Calculated properties

PBE0 predicts that RbO$_3$Cl in R3m (under uniaxial strain of +0.8% in the [1$\bar{1}$00] direction) has a calculated minimum direct band gap of 7.761 eV.

PBE0 predicts that FePdAs2Se2 in P21 (at 2.5 GPa) has a calculated minimum direct band gap of 2.012 eV.

Experimentally, ZnF2 (P42/mnm) has a band gap of 7.0 eV. HSE06@PBE gives α-PbO2-type ZnF$_2$ a calculated minimum direct band gap of 6.185 eV.

Experimentally, BaTiO3 (Pm-3m) has a band gap of 3.41 eV (thermal gap from high-temperature equilibrium conductivity (above 600 C), conductivity minimum vs PO2). GW (G₀W₀@PBE) gives cubic BaTiO$_3$ (relaxed from Pmmm) a calculated minimum direct band gap of 3.184 eV.

HSEsol predicts that Zn3S2Te in I-4m2 (-3% biaxial strain in the (001) plane) has a calculated minimum direct band gap of 1.838 eV.

HSE06@PBE gives ordered Si$_{0.5}$Ge$_{2.5}$N$_4$ in Pm (+1.5% (001) biaxial strain, out-of-plane dimension fixed) a calculated minimum direct band gap of 3.797 eV.

In experiments on MgZnO2 (alloy, P63mc), the band gap is 4.5 eV (film). PBE0@PBE predicts that MgZnO2 in Pmc21 has a calculated minimum direct band gap of 4.474 eV.

Measurements on unstrained TiO2 (rutile, P42/mnm) find a smallest direct gap of 3.2 eV. DFT (PBEsol) predicts that rutile TiO$_2$ in P4$_2$/mnm (under uniaxial strain of +2% in the [100] direction) has a calculated minimum direct band gap of 1.888 eV.

GW (G₀W₀@PBEsol) gives ordered In$_{0.5}$Sc$_{0.5}$N in Cm a calculated minimum direct band gap of 2.268 eV.

WC predicts that a 2D form of GeS (uniaxial ε = +1.5% along the shortest lattice translation) has a calculated minimum direct band gap of 1.925 eV.

PBE0@PBE gives HfSn$_3$O$_8$ in Amm2 a calculated minimum direct band gap of 3.987 eV.

Experimentally, Ba0.5Sr0.5TiO3 (alloy, Pm-3m) has a smallest direct gap of 3.96 eV (film, optical transmittance). DFT (PBE) gives ordered Ba$_{0.5}$Sr$_{0.5}$TiO$_3$ in Pm (under uniaxial strain of +1.5% in the [100] direction) a calculated minimum direct band gap of 2.535 eV.

HSE06@PBE predicts that orthorhombic LaYO3 in Pnma (started as Pna21) has a calculated minimum direct band gap of 7.114 eV.

DFT (PBE) gives KLaO2 in R-3m (+3.6% biaxial strain in the (10-10) plane, other dimensions held) a calculated minimum direct band gap of 3.546 eV.

In experiments on Na2MoO4 (Fd-3m), the optical gap is 4.57 eV (absorption edge from [F(R)hv]^2 plot, UV-Vis diffuse reflectance). PBE0@PBE predicts that Na$_2$MoO$_4$ in Fd$\bar{3}$m has a calculated minimum direct band gap of 6.939 eV.

Experiment gives InSe (R3m) a smallest direct gap of 1.35 eV (rhombohedral). HSE06@PBE predicts that InSe in R3m has a calculated minimum direct band gap of 0.887 eV.